Calculated properties

- InBr (Cmcm), (010) surface, 12.1 Å film: DFT (PBEsol) specific surface energy 0.13 J/m2
- RuCuAl4 (R-3m), neutral Ru vacancy, 24-atom cell: rev-vdW-DF2 electronic density of states near the Fermi level (within about 0.4 eV) 0.381 states/eV per atom
- monoclinic RuOsP4 (P2_1/c): DFT (PBE) polycrystalline transverse sound velocity 4.386 km/s, Debye temperature from elastic wave velocities 584.7 K
- hexagonal MoSeTe (P6_3mc): DFT-LDA hole effective mass m_h* harmonically averaged over directions 1.129 m₀
- zinc-blende GaP (F-43m): WC calculated largest energy gap near the Fermi level 1.505 eV, calculated occupied-unoccupied gap 1.505 eV [observed: band gap = 2.25 eV (zincblende, 300 K)]
- orthorhombic Al4Cu2CoIr (Cmm2), cobalt-site iron, 1 of 4 replaced: DFT (PBE) substitution energy 0.33 eV
- trigonal CSi2 (P3m1): r2SCAN meta-GGA electronic density of states near the Fermi level (within about 0.4 eV) 0.196 states/eV per atom
- monoclinic ordered AlP0.25Sb0.75 (Cm): DFT (PBE) mass per unit volume 3.791 g/cc, mean nearest-neighbour distance 2.544 Å, a-axis lattice constant 14.16 Å, lattice parameter b 4.278 Å, lattice constant c 7.405 Å, conventional unit cell angle β 100.1 °
- Hf2Al3 (Fdd2), (100) surface, 4.7 Å film: r2SCAN meta-GGA mean nearest-neighbour distance 2.804 Å, distance between the top and bottom atomic planes of the slab 3.281 Å, minimum distance between any two atoms 2.778 Å
- hexagonal SrRbCO3F (P-6m2): SevenNet-0 (machine-learned potential) volume per atom 17.3 Å³ per atom [observed: volume = 16.65 Å³/atom (293 K, diffraction)]
- MgO (Fm-3m), (110) surface, 7.5 Å film: PBEsol+D3(BJ) electron affinity χ 2.43 eV [observed: MgO (Fm-3m): electron affinity = 1.2 eV]
- β-cristobalite SiO2 (I-42d), F substituting for O, 1 in 16: r2SCAN meta-GGA a-axis lattice constant 4.999 Å, lattice constant c 7.525 Å, average distance from the impurity site to the 2 nearest atoms 1.877 Å, atomic volume change ΔΩ/Ω_0 4.286 %
- (100)-oriented orthorhombic Cd3SSeTe surface (Imm2), 4.4 Å thin film: DFT (PBE) calculated bandgap 1.60 eV
- SiGe (Cm), Bi substituting for Ge (next to 1 Ge and 3 Si), under -1% of biaxial strain in the (10-10) plane ({211} on the underlying cubic axes), 1 in 27: DFT (PBEsol) a-axis lattice constant 6.882 Å, lattice parameter b 3.892 Å, lattice constant c 9.521 Å, average distance from the impurity site to the 4 nearest atoms 2.636 Å, atomic volume change ΔΩ/Ω_0 0.888 %
- Al2Se3 (Cc), (010) surface, 6.7 Å film: SCAN electron affinity χ 3.61 eV
- (110)-oriented C1b PtMnSb surface, 4.4 Å thin film: DFT (PBE) mean nearest-neighbour distance 2.568 Å, distance between the top and bottom atomic planes of the slab 2.570 Å, minimum distance between any two atoms 2.510 Å
- YPtBi (F-43m), (110) surface, 4.8 Å film: r2SCAN meta-GGA (remark: doubtful: the gap is so narrow that the bands may be crossed or inverted) calculated bandgap 0.09 eV
- orthorhombic ordered Zr0.5Ti0.5Si2 (Amm2), silicon-site aluminum (site 4 of 4), 1 of 20 replaced: DFT-LDA (remark: doubtful: it includes the strain energy of another functional's geometry) substitution energy 0.05 eV
- MoO3-II (P21/m), sheet, 1 layer: rev-vdW-DF2 electron affinity χ 7.02 eV [observed: MoO3 (Pnma): electron affinity = 6.4 eV]
- monoclinic Zn2MgSi2GeP6 (Cm): r2SCAN meta-GGA E_form -0.24 eV/atom
- (0001)-oriented hexagonal close-packed palladium surface, 9.1 Å thin film: r2SCAN meta-GGA (remark: doubtful: it includes the strain energy of another functional's geometry) specific surface energy 1.38 J/m2 [observed: Pd (fcc, Fm-3m): mean surface energy = 2.1 J/m²]
- MgZnPI (P3m1), (11-20) surface, 8.5 Å film: optB88-vdW IP 5.63 eV
- monoclinic Al8C3Si3 (Cm): DFT (PBE) E_form 0.15 eV/atom
- monoclinic Ta2InScO8 (P2): MACE-MPA-0+D3(BJ) (machine-learned potential) E_form -2.98 eV/atom